KLuF₄ (Pmn2₁) by DFT (r2SCAN) → net magnetic moment 0.00 μB per atom
CaFe3N4 (I-42m) by DFT (r2SCAN) → net magnetic moment 0.00 μB per atom
Li₃MnBi₂ (I4̄2d) by r2SCAN+rVV10 → formation energy -0.36 eV per atom
Ca2YI6 (P2/m) by r2SCAN+rVV10 → largest atomic moment 0.43 μB, magnetisation 0.00 T, lead of parallel spins over the best other order -11.7 meV per magnetic atom
VSBr (Pmmn) by r2SCAN+rVV10 → net magnetic moment 0.67 μB per atom
Er3InN (Pm-3m) by DFT (PBE) → volume 21.6 Å³ per atom [experimental value: volume = 21.25 Å³/atom (diffraction)]
TaNbN₃ (Pnma) by DFT (r2SCAN) → volume 10.0 Å³ per atom
Rb₂Ca(CO₃)₂ (R3̄m) by DFT (r2SCAN) → net magnetic moment 0.00 μB per atom
KLiTe (P4/nmm) by DFT (r2SCAN) → density 3.20 g/cm³, energy above competing phases -57 meV/atom, cohesive energy 2.83 eV/atom
Sc₂Ni₆Be₁₁ (R3̄m), NSP calculation by DFT (r2SCAN) → density 4.72 g/cm³, cohesive energy 4.42 eV/atom, states at Fermi level 0.484 per eV per atom
Cr₂CoP (I4̄2m) by DFT (PBE) → density 7.21 g/cm³, energy above competing phases 101 meV/atom, cohesive energy 4.53 eV/atom, states at Fermi level 0.63 per eV per atom
K2MgC4 (Pn-3m) by DFT (r2SCAN) → density 1.73 g/cm³, cohesive energy 4.63 eV/atom
KCdInAs₂ (I4̄m2) by r2SCAN+rVV10 → volume 27.3 Å³ per atom
Lu₃SeI₇ (P3m1) by rev-vdW-DF2 → volume 37.7 Å³ per atom
Ba₂FeIF₆ (P4/mmm) by r2SCAN with spin-orbit coupling in second variation → orbital moment of the most magnetic atom in r2SCAN 0.078 μB
Cu₂GaSe₂I (P4̄m2) by r2SCAN+rVV10 → volume 23.1 Å³ per atom
BaMnCl4 (Cmc21) by r2SCAN+U+rVV10 fit to orders, mean field → mean-field Néel temperature by the fit to orders 90 K
CePO (Cmce) by r2SCAN+rVV10 → volume 17.4 Å³ per atom
TlAgPbTe2 (R-3m) by r2SCAN+rVV10 → net magnetic moment 0.00 μB per atom
KNaMn₂O₄ (P2₁/m) by r2SCAN+rVV10 → formation energy -2.06 eV per atom
CsKTa2O6 (P4/mmm) by r2SCAN+rVV10 → net magnetic moment 0.00 μB per atom
AgTe₂ (P4̄2₁m) by DFT (r2SCAN) → net magnetic moment 0.00 μB per atom
rock-salt TlBr (Fm3̄m) by hybrid DFT (HSE06) → calculated least direct gap 2.71 eV [experimental value: TlBr (Pm-3m): smallest direct gap = 3.05 eV (optical)]
Nd₅Tl₃ (I4/mcm) by DFT (PBE) → formation energy -0.32 eV per atom